Formula; Space group; Theory; Calculated band gap [eV]; experimental value
La4O4Se3; Amm2; DFT (PBE); 1.45; optical gap 1.9 eV (roughly, at an unstated temperature, by diffuse reflectance)